First-principles data

DFT (PBEsol) predicts that orthorhombic β-lithium aluminate has a lowest optical phonon at the zone centre (negative if imaginary) of 190.4 cm⁻¹.

DFT (PBEsol) predicts that Fr2NaH3 (space group I4/mmm, #139) has a hole mass (harmonic mean over directions) of 2.041 m_e, a shear modulus (Hill average) of 9.08 GPa, a Young's modulus (Hill average) of 20.98 GPa, an elastic constant C11 of 19.14 GPa and an elastic constant C12 of 5.87 GPa.

DFT (PBEsol) predicts that BaSrMgMoO6 (space group F-43m, #216) has an electron effective mass of 1.02 m_e.

DFT (r2SCAN) predicts that CsMgBiBr6 (space group P312) has a volume of 40.7 Å³/atom.

hybrid DFT (HSE06) predicts that ordered BeGeP1.5Sb0.5 (space group C2, #5) has a volume of 19.1 Å³/atom.

r2SCAN+D3(BJ) predicts that ZrNbPd2Ga2 (space group Pm, #6) has a volume of 15.9 Å³/atom.

DFT (r2SCAN) predicts that CaPdAl6 (space group P4/mmm) (-1.6% biaxial strain in the (001) plane) has a lowest optical phonon at the zone centre (negative if imaginary) of 107.6 cm⁻¹.

PET-OMAD-S+D3(BJ) (machine-learned potential) gives BiTe2 (space group C2/m, #12) a volume of 30.4 Å³/atom.

HSE03 gives Ni2CuAl (space group P4/mmm) a calculated band gap of 0.00 eV.

MACE-MPA-0 (machine-learned potential) gives Ta2CO (space group P3m1) a bulk modulus of 202 GPa.

LAK gives RbCu3O2 (space group P-3m1, #164) (remark: doubtful: it includes the strain energy of another functional's geometry) a formation energy of -0.93 eV/atom.

hybrid DFT (HSE06) predicts that CsPbO6I (space group P312, #149) (10 GPa) has a calculated band gap of 3.36 eV.

r2SCAN-L gives Ca2Y4SO7 (space group R3m, #160) a volume of 16.7 Å³/atom.

DFT (r2SCAN) gives ScPt5Si (space group P4/mmm, #123) a calculated band gap of 0.00 eV.

HSEsol predicts that Cd2Pb3S3Se2 (space group Imm2, #44) (keeping the Cd2Hg3S3Se2 lattice) has a calculated band gap of 0.71 eV.

DFT (r2SCAN) predicts that Al3B2P3As2 (space group R3m, #160) ((0001)-plane biaxial strain: -0.75%) has a lowest optical phonon at the zone centre (negative if imaginary) of 69.31 cm⁻¹.

DFT (r2SCAN) predicts that Ca2Ni3Au (space group R-3m, #166) (remark: without LO-TO splitting) has a highest zone-center phonon of 234 cm-1.

r2SCAN+D4 gives AuSbS2 (space group Pm, #6) an electron effective mass of 0.29 m_e.

Experiment gives GaN (P63mc) a Debye temperature of 600 K (298 K). DFT (PBEsol) gives gallium nitride (space group P42/mnm, #136) an elastic Debye temperature of 565.5 K.

PET-OMAD-S (machine-learned potential) predicts that YNbN2 (space group P63/mmc) (+4.5% biaxial strain in the (0001) plane, other dimensions held) has a lowest optical phonon at the zone centre (negative if imaginary) of 106.4 cm⁻¹.

hybrid DFT (HSE06) gives TaMn4Ru (space group F-43m, #216) a lowest optical phonon at the zone centre (negative if imaginary) of 154.3 cm⁻¹.

DFT (PBEsol) gives Mg3Y3IrSi2 (space group P-62m, #189) a density of states within about 0.2 eV of the Fermi level of 0.503 states/eV per atom, a shear modulus (Hill average) of 54.39 GPa, a Young's modulus (Hill average) of 133.7 GPa, an elastic constant C11 of 140.8 GPa, an elastic constant C12 of 41.68 GPa and an elastic constant C13 of 59.77 GPa.

SevenNet-0 (machine-learned potential) gives CsLiPtF6 (space group P312, #149) an elastic constant C44 of 12.06 GPa, a Poisson's ratio (Hill average) of 0.318, a longitudinal speed of sound in a polycrystal of 2.953 km/s, a transverse speed of sound in a polycrystal of 1.526 km/s and an elastic Debye temperature of 192.6 K.

When SrY2O4 (Pnma) is measured, the volume is 14.58 Å³/atom (diffraction). PET-MAD-S 1.6+D3(BJ) (machine-learned potential) predicts that strontium yttrium oxide (space group Fd-3m, #227) has a volume of 16.6 Å³/atom.